Fe-Co-Pt-Ni compound Fe₂Co₂PtNi₃ (space group Pmm2) by SevenNet-0 (machine-learned potential) → cell volume per atom 11.7 Å³ per atom
hcp Sr (space group P6₃/mmc) by rev-vdW-DF2 → bulk modulus B 12 GPa [experimental value: Sr (Fm-3m): bulk modulus 11.6 GPa (298 K, isothermal)]
Pb₂SbBr (space group P3m1), biaxially strained by +1.5% in the (0001) plane by DFT (PBE) (remark: doubtful) → direction-averaged hole mass mh (harmonic mean) 3.073 m_e
Cu₂AsCl (space group P3m1), biaxially strained by +1% in the (0001) plane by DFT (PBEsol) → density of states N(E) averaged over approximately EF ± 0.2 eV 0.393 states/eV per atom, average Fermi velocity 4.826 10⁵ m/s, elastic strain energy 0.766 meV atom⁻¹, direction-averaged in-plane stress σip (positive for tension) 0.858 GPa
Pt-In compound PtIn₂ (space group Fm-3m), under 4 GPa by DFT (LDA) → density of states N(E) averaged over approximately EF ± 0.2 eV 0.357 states/eV per atom, average Fermi velocity 11.91 10⁵ m/s
Ta4Ge3C (space group P-43m) by DFT (LDA) → D_calc 9.763 g/cm³, mean nearest-neighbour distance 2.201 angstrom, a 5.454 angstrom, average distance from the Ta site to the atoms in its nearest-neighbour shell 2.024 angstrom
51R-SiC, biaxially strained by +0.8% in the (0001) plane by PET-OMat-S (machine-learned potential) → cell volume per atom 10.6 Å³ per atom [experimental value: unstrained SiC (51-layer polytype, R3m): volume 10.34 Å³/atom (diffraction)]
AlBN₂ (space group P-4m2) by HSE06@PBE → computed minimum direct band gap 4.463 eV
HfGeSi2O8 (space group C2) by DFT (PBEsol) (remark: doubtful) → direction-averaged hole mass mh (harmonic mean) 2.875 m_e
ordered Sn₀.₁₂₅Si₀.₈₇₅ (space group Pm), biaxially strained by +0.5% in the (001) plane by DFT (PBEsol) → cell volume per atom 21.7 Å³ per atom
scandium yttrium oxide (ScYO₃) (space group R32) by DFT (PBEsol) (remark: doubtful) → direction-averaged hole mass mh (harmonic mean) 1.870 m_e
Y2InN3 (space group Immm) by DFT (PBE) → D_calc 6.509 g/cm³, mean nearest-neighbour distance 2.411 angstrom, a 3.441 angstrom, unit cell dimension b 4.882 angstrom, unit-cell edge length c 10.16 angstrom, mean bond length between the Y site and its 6 nearest neighbours 2.419 angstrom
B₂NP (space group P3m1), +3% axial strain in the [0001] direction by PET-OMat-S (machine-learned potential) (remark: without LO-TO splitting) → highest Γ-point phonon frequency 871 1/cm
SiSe2 (space group Ibam), +0.75% biaxial strain in the (100) plane by PBE+D3(BJ) → a 5.833 angstrom, unit cell dimension b 9.537 angstrom, unit-cell edge length c 5.882 angstrom, D_calc 3.776 g/cm³, mean nearest-neighbour distance 2.299 angstrom, shortest Si nearest-neighbour distance 2.299 angstrom [experimental value: SiSe2 (Ibam): a = 5.76, b = 6.03, c = 9.76 Å (diffraction, on the paper's own axes); unstrained SiSe2 (Ibam): density 3.65 g/cm³]
Te (space group Pm-3m), started as Pmma by PBE+D3(BJ) → cell volume per atom 31.0 Å³ per atom [experimental value: Te (P3121): volume 34.00 Å³/atom (diffraction)]
GdAuAs (space group Pnma) by PBE+U → largest local magnetic moment (spin contribution) 6.950 Bohr magnetons
SnReS₂Se₂ (space group Cm) by DFT (r2SCAN) → density of states N(E) averaged over approximately EF ± 0.2 eV 0.338 states/eV per atom, spin polarisation in the vicinity of the Fermi level 25.34 %, largest local magnetic moment (spin contribution) 0.900 Bohr magnetons
RbZn₂AsS (space group I-4m2) by PBE+D3(BJ)+U (remark: without LO-TO splitting) → highest Γ-point phonon frequency 352 1/cm
YAlO₃ perovskite by DFT (PBE) → cell volume per atom 10.4 Å³ per atom [experimental value: YAlO3 (P63/mmc): volume 12.34 Å³/atom (diffraction)]
yttrium ytterbium aluminum oxide (YYbAl₂O₆) (space group P-3m1), strained +1.2% in shear between [1-100] and [0001] by DFT (PBEsol) (remark: 4f levels left out) → direction-averaged hole mass mh (harmonic mean) 1.127 m_e, elastic strain energy 0.691 meV atom⁻¹, stress in shear 1.614 GPa
yttrium aluminum nitride (YAlN₂) (space group Pm) by DFT (PBE) → direction-averaged hole mass mh (harmonic mean) 0.576 m_e
ZrTiSi4 (space group F222) by rSCAN → density of states N(E) averaged over approximately EF ± 0.2 eV 0.334 states/eV per atom
ordered Mg₀.₂₅Zn₀.₇₅O (space group Cm), (100) in-plane biaxial strain of -4.5%, no out-of-plane cell relaxation by PET-OMAD-S (machine-learned potential) → elastic strain energy 50.54 meV atom⁻¹, direction-averaged in-plane stress σip (positive for tension) -16.51 GPa
lithium niobium oxide (LiNbO₃) (space group C2/m), -0.5% axial strain in the [010] direction by CHGNet 0.3.0+D3(BJ) (machine-learned potential) → cell volume per atom 11.9 Å³ per atom [experimental value: unstrained LiNbO3 (R3c): volume 10.62 Å³/atom (300 K, diffraction)]